Computed values

## B2 Cr1 Mn1 (space group Amm2, #38), on the lattice of WCrB2
HSE06 results
remark: doubtful: the cells may be in different spin or electronic states, so their differences needn't come from the stated change
electron spin polarization in an energy window around EF: 47.65 %

## Cd1 H6 Pt1 (space group R-3, #148)
WC results
calculated Eg^dir: 2.204 eV

## Al3 Hf2 W1 (space group R-3m, #166)
rMS-RPBEl results
volume: 18 A^3/atom

## Ca1 O4 Sr1 (space group C2, #5), -1.5% biaxial strain in the (001) plane
r2SCAN-L results
volume: 14 A^3/atom

## Hg2STe (space group P-4m2), +3% biaxial strain in the (001) plane, other dimensions held
HSE06 results
strain energy Es: 15.96 meV per atom
average in-plane normal stress (+ tensile, − compressive): 2.668 GPa

## SrCa2In2As4 (space group C2/m)
HSE06 results
volume: 29 A^3/atom

## YScCu2 (space group Fm-3m)
r2SCAN results
ΔHf: -0.2 eV/atom

## In1 Mn2 O6 Sb1 (space group R3, #146)
TASK results
remark: not the ground state
maximum atom-resolved spin moment: 4.625 μB
experiment: In1 Mn2 O6 Sb1 (alloy, R3): ordered moment = 3.2 μB (for Mn, 2 K, neutron powder diffraction)

## ZnCd4S2Te3 (space group R3m)
PET-MAD-S 1.6 (machine-learned potential) results
volume: 30 A^3/atom

## F6 Hg1 Na3 (space group R3, #146), at 12 GPa
r2SCAN results
dilatation ΔV/V: -18.10 %

## As1 In2 Sb1 (space group P3m1, #156)
PET-OMAD-S (machine-learned potential) results
elastic constant C44: 17.87 GPa
Poisson's ratio (Hill): 0.307
Vickers hardness (empirical model): 3.011 GPa
polycrystalline longitudinal sound velocity: 3.566 km/s
S-wave velocity of the polycrystalline material: 1.881 km/s
Debye temperature (elastic): 198.4 K

## Rb3K3OSe2 (space group Fmm2), on the lattice of Rb3K3OTe2
HSE06 results
calculated Eg^dir: 1.789 eV

## Ag1 Cu1 La1 Y1 (space group F-43m, #216)
r2SCAN results
ΔHf: -0.2 eV/atom

## NaScCdCl6 (space group P3)
SevenNet-l3i5 (machine-learned potential) results
ΔHf: -1.6 eV/atom

## Ag1 Pd10 Zn1 (space group C2/m, #12)
MACE-MPA-0 (machine-learned potential) results
bulk modulus: 139 GPa

## Ag1 Ni1 P1 (space group F-43m, #216)
LDA results
volume: 14 A^3/atom

## Cu3 Ta1 (space group Fm-3m, #225)
PBEsol results
ΔHf: 0.1 eV/atom

## Bi1 Ca4 N1 Te1 (space group Cmcm, #63)
PET-OMat-S (machine-learned potential) results
ΔHf: -1.2 eV/atom

## Al2 B2 La1 (space group P-3m1, #164), on the lattice of LaAl2C2
PBEsol results
calculated band gap Eg: 0.0 eV

## K2 O6 Te1 Ti1 (space group Fm-3m, #225)
LDA+U results
remark: doubtful
hole effective mass (harmonic mean over directions): 1.195 m₀

## Ba2 Cd1 O6 Se1 (space group Fm-3m, #225)
PBEsol results
ΔHf: -1.8 eV/atom

## Cd1 In2 O6 Zn2 (space group R3m, #160), -3% biaxial strain in the (11-20) plane
HSE06 results
calculated band gap Eg: 2.1 eV

## NiAs-type barium oxide, +2% biaxial strain in the (10-10) plane
AM05 results
strain energy Es: 6.896 meV per atom
average in-plane normal stress (+ tensile, − compressive): 2.660 GPa

## Ba3 Se4 Sr3 Te2 (space group C2, #5)
LDA+SOC results
calculated Eg^dir: 1.790 eV